Calculated properties

Q: What does r2SCAN+D3(BJ) give for Cl$_4$Sn (P$\bar{4}$3m, no. 215)?
A: The crystallographic density D$_x$ is 2.888 g cm⁻³, the mean nearest-neighbor separation is 2.298 Å, the lattice parameter a is 5.311 Å and the average Cl-site bond length (first coordination sphere) is 2.298 Å.

Q: What does DFT-LDA give for NbO$_5$V (Pm, no. 6) (+1.6% biaxial strain in the (001) plane) (remark: doubtful)?
A: The CBM effective mass is 0.99 m0.

Task: estimate the r2SCAN meta-GGA result for MoNi (P4/mmm, no. 123) (+0.8% biaxial strain in the (001) plane).
Answer: lattice parameter a 2.644 Å, unit-cell parameter c 3.725 Å, crystallographic density D$_x$ 9.863 g cm⁻³, mean nearest-neighbor separation 2.639 Å, minimum first-shell distance around Ni 2.639 Å and longest center-to-vertex distance in the Ni coordination polyhedron 2.644 Å

Task: estimate the PBE+D3(BJ) result for WMoS4 (P-6m2) (+2% biaxial strain in the (0001) plane).
Answer: V/N 18 Å³/atom

Q: What does DFT (PBE) give for Li$_2$MoO$_6$Ti (R3, no. 146)?
A: The lattice parameter a is 5.108 Å, the unit-cell parameter c is 13.76 Å, the crystallographic density D$_x$ is 4.063 g cm⁻³, the mean nearest-neighbor separation is 1.869 Å, the minimum first-shell distance around Mo is 1.805 Å and the longest center-to-vertex distance in the Mo coordination polyhedron is 1.805 Å.

Task: estimate the EAM (force field) result for FeAl (Pm-3m) (+1.6% biaxial strain in the (001) plane).
Answer: frequency of the lowest Γ-point optical mode (negative values denote imaginary frequencies) 256.5 cm-1

Task: estimate the DFT (PBE) result for GaNi2Al (Fm-3m).
Answer: V/N 12 Å³/atom

Q: What does DFT-LDA give for fluorite IrO2 (Fm-3m)?
A: The N(E) within ~0.2 eV of E$_F$ is 0.471 states/eV per atom and the ⟨v$_F$⟩ is 4.571 10⁵ m/s.

Q: What does DFT (PBEsol) give for BaSrZn2O2S2 (Amm2) (-2.25% biaxial strain in the (001) plane, other dimensions held)?
A: The mean nearest-neighbor separation is 2.221 Å, the minimum first-shell distance around O is 1.957 Å and the longest center-to-vertex distance in the O coordination polyhedron is 1.962 Å.

Task: estimate the PET-MAD-S 1.6 (machine-learned potential) result for CdPbS$_2$ (P4/mmm, no. 123).
Answer: V/N 24 Å³/atom

Q: What does PET-OMAD-S (machine-learned potential) give for CuTa (P4/mmm, no. 123)?
A: The V/N is 14 Å³/atom.

When OZn (P63mc) is measured, the highest zone-centre phonon is 551.7 cm⁻¹ (single crystal, 10 K, inelastic neutron scattering).
Task: estimate the DFT (PBEsol) result for rock-salt OZn (Fm$\bar{3}$m, no. 225) (remark: without LO-TO splitting).
Answer: highest Γ-point phonon frequency 236 cm-1

Task: estimate the DFT-LDA result for Al$_2$O$_6$SrTi (P4/mmm, no. 123) (on the lattice of SrAl2ZrO6).
Answer: calculated E$_{gap}$ 0.4 eV

Q: What does GLLB-SC give for GeO$_8$Si$_3$ (Pmmm, no. 47) (+1.5% uniaxial strain along [100])?
A: The CBM effective mass is 0.47 m0.

Task: estimate the GFN1-xTB (tight binding) result for rhombohedral MoS$_2$ (remark: doubtful: it relaxed to a cell whose proportions differ from the given one's by over 8%).
Answer: calculated E$_g$ (direct) 1.378 eV

Task: estimate the HSE06@PBE result for WMoO6 (P4212).
Answer: calculated E$_{gap}$ 2.1 eV